Simulation summary

formula & space group & case & observed & method & volume [Å³ per atom] \\
\hline
hexagonal AlPd$_{3}$SnNi & P$\bar{6}$m2 & - & - & DFT (r2SCAN) & 15 \\
trigonal GaScN$_{2}$ & P3m1 & pressure: 3 GPa & - & DFT-PBEsol & 13 \\
inverse Heusler Ti2FeGa & F-43m & -1.2% uniaxial strain along [111] & - & TM & 14 \\
β-tungsten monoboride & - & - & WB (I41/amd): volume = 10.27 Å³/atom (diffraction) & PET-OMat-S (machine-learned potential) & 11 \\
tetragonal InCd$_{2}$LiSe$_{4}$ & I$\bar{4}$2m & -3% equibiaxial strain in (001) & - & PET-OMat-S (machine-learned potential) & 28 \\
trigonal Ga$_{3}$InAs$_{3}$Sb & P3m1 & - & - & SOGGA & 25 \\
AsTe & Fm-3m & - & - & DFT-PBEsol & 25 \\
tetragonal MnGdSi & P4/nmm & -0.5% equibiaxial strain in (100) & - & DFT-PBEsol & 18 \\